Computed values

Calculations on CdHgZnTe3 (Imm2) (+3% biaxial strain in the (001) plane, other dimensions held) with PBEsol+U (remark: doubtful: the gap is so narrow that the bands may be crossed or inverted) yield a calculated VBM–CBM gap of 0.06 eV.
Calculations on Pb3S2Te (I4/mmm) (-1% uniaxial strain along [001]) with PET-OMat-S (machine-learned potential) yield an atomic volume of 29.9 A^3/atom.
With DFT-PBE, we obtain for Cu$_{2}$NF (#115) a frequency of the lowest Γ-point optical mode (negative values denote imaginary frequencies) of 43.60 cm-1.
With PET-OMAD-S+D3(BJ) (machine-learned potential), we obtain for Zr3S5Se (P3m1) a shear modulus (VRH average) of 32.18 GPa, an isotropic Young's modulus in the Voigt–Reuss–Hill (VRH) scheme of 78.81 GPa, an elastic stiffness constant C$_{11}$ of 130.4 GPa, an elastic stiffness constant C$_{12}$ of 29.19 GPa, an elastic stiffness constant C$_{13}$ of 17.66 GPa and an elastic stiffness constant C$_{33}$ of 65.66 GPa.
With GFN1-xTB (tight binding), we obtain for GeSi$_{4}$C (#44) (uniaxially strained by -1% along [001]) a N(E) within ~0.2 eV of E$_{F}$ of 0.034 states/eV per atom, a strain energy E$_{s}$ of 0.546 meV atom⁻¹ and a stress along the uniaxial loading direction (positive for tension) of -1.005 GPa.
Calculations on Ba$_{3}$Cr$_{2}$TeO$_{9}$ (#186) with DFT (r2SCAN) yield a largest atomic spin magnetic moment of 2.770 μ_B.
With DFT (LDA), we obtain for B1 zinc oxide ((001)-plane biaxial strain: +1.5%) an atomic volume of 9.5 A^3/atom. As measured, unstrained ZnO (P63mc) has a volume of 11.80 Å³/atom (diffraction).
With DFT (r2SCAN), we obtain for wurtzite CdSe (P63mc) a shear modulus (VRH average) of 14.86 GPa, an isotropic Young's modulus in the Voigt–Reuss–Hill (VRH) scheme of 40.67 GPa, an elastic stiffness constant C$_{11}$ of 72.31 GPa, an elastic stiffness constant C$_{12}$ of 44.04 GPa and an elastic stiffness constant C$_{13}$ of 37.15 GPa. As measured, CdSe (P63mc) has a shear modulus of 15.29 GPa (polycrystal, 295 K, from pulse-echo speeds of sound), a Young's modulus of 42 GPa, a C11 of 74.9 GPa (single crystal, 300 K), a C12 of 45.2 GPa and a C13 of 39.4 GPa.
With EAM (force field), we obtain for Ni$_{3}$Au$_{5}$ (#99) an atomic volume of 14.8 A^3/atom.
With DFT-PBE, we obtain for gadolinium phosphide (#225) a N(E) within ~0.2 eV of E$_{F}$ of 0.114 states/eV per atom, an electron spin polarization in an energy window around E$_{F}$ of 15.27 % and a largest atomic spin magnetic moment of 7.057 μ_B.
With WC, we obtain for Li$_{2}$AgHF$_{2}$ (#164) ((0001)-plane biaxial strain: +3%) a strain energy E$_{s}$ of 5.943 meV atom⁻¹ and an average in-plane stress (tensile positive) of 2.944 GPa.
With SCAN, we obtain for BaSr$_{2}$Cl$_{6}$ (#174) ((0001)-plane biaxial strain: -4.5%) a calculated VBM–CBM gap of 5.52 eV.
With PET-OMAD-S (machine-learned potential), we obtain for PtAu (P4/mmm) (+1% biaxial strain in the (110) plane) an atomic volume of 15.9 A^3/atom.
Calculations on VPtPd$_{12}$Al$_{12}$ (#148) with DFT-PBE yield a net spin moment of 0.08 Bohr magnetons per atom.
With DFT-PBE, we obtain for TiNbO4 (I-4m2) a net spin moment of 0.11 Bohr magnetons per atom.
With DFT-PBEsol, we obtain for CuIn$_{3}$ (#123) (remark: doubtful) a N(E) within ~0.2 eV of E$_{F}$ of 0.384 states/eV per atom.
Calculations on Sr2RuSnO6 (C2/m) (+2% biaxial strain in the (100) plane) with SCAN yield a calculated VBM–CBM gap of 0.27 eV.
With DFT-PBE, we obtain for Mg$_{6}$Se$_{5}$Te (#156) an electron effective mass m* of 0.19 m0.
Calculations on SnSi$_{3}$O$_{8}$ (#25) with hybrid DFT (HSE06) yield a calculated VBM–CBM gap of 5.00 eV.
Calculations on Mg$_{4}$ReGa (#216) with MACE-MPA-0 (machine-learned potential) yield a frequency of the lowest Γ-point optical mode (negative values denote imaginary frequencies) of -144.2 cm-1.
With MACE-MPA-0 (machine-learned potential), we obtain for SnGeO$_{2}$S$_{2}$ (#65) (P = 4 GPa) an atomic volume of 15.5 A^3/atom.
With DFT-PBE, we obtain for a sheet of WSnS2Se2 a N(E) within ~0.2 eV of E$_{F}$ of 0.253 states/eV per atom.
With vdW-DF-C09, we obtain for SnPbO$_{2}$ (#36) (biaxially strained by +4.5% in the (001) plane, cell otherwise fixed) (remark: doubtful) a reciprocal of the direction-averaged inverse hole effective mass of 1.858 m0.
Calculations on MnCo (#123) (constrained to the MnPd lattice) with DFT-PBE yield a net spin moment of 0.57 Bohr magnetons per atom.
With DFT-PBE, we obtain for Pb5S4Se (R-3m) (+1.6% uniaxial strain along [1-100], other dimensions held) an average distance from each atom to its closest neighbor of 3.023 Å, a shortest Se nearest-neighbour distance of 3.097 Å and a longest Se bond length in the first coordination shell of 3.112 Å.
With DFT-PBE, we obtain for ZrNb$_{7}$N$_{8}$ (#12) ((010)-plane biaxial strain: -1%) a unit-cell edge length a of 20.54 Å, a lattice parameter b of 3.143 Å, a unit-cell parameter c of 5.409 Å, a volumetric mass density of 8.168 g/cm³, an average distance from each atom to its closest neighbor of 2.193 Å and a shortest N nearest-neighbour distance of 2.163 Å.
Calculations on a sheet of Hf2TeSeS2 (+1.5% biaxial strain in its plane) with WC yield a calculated VBM–CBM gap of 0.77 eV.
Calculations on Li$_{2}$InPb (#225) (biaxially strained by +3% in the (001) plane, cell otherwise fixed) with DFT (r2SCAN) yield a calculated VBM–CBM gap of 0.00 eV.
With DFT (r2SCAN), we obtain for rock-salt strontium oxide (P = 5 GPa) (remark: without LO-TO splitting) a highest phonon wavenumber at q = 0 (without LO–TO splitting) of 246 cm-1. As measured, SrO (Fm-3m) at ambient pressure has a highest zone-centre phonon of 224 cm⁻¹.
With DFT (r2SCAN), we obtain for InGaO$_{3}$ (#161) ((11$\bar{2}$0)-plane biaxial strain: +1.6%) an atomic volume of 11.3 A^3/atom. In experiments on unstrained InGaO3 (P63/mmc), the volume is 11.42 Å³/atom (diffraction).
With SevenNet-l3i5 (machine-learned potential), we obtain for La2ZrN2S2 (P-6m2) a frequency of the lowest Γ-point optical mode (negative values denote imaginary frequencies) of 27.45 cm-1.
With vdW-DF-cx, we obtain for NbMoN$_{2}$ (#194) (uniaxially strained by +2.4% along [0001]) a N(E) within ~0.2 eV of E$_{F}$ of 0.343 states/eV per atom.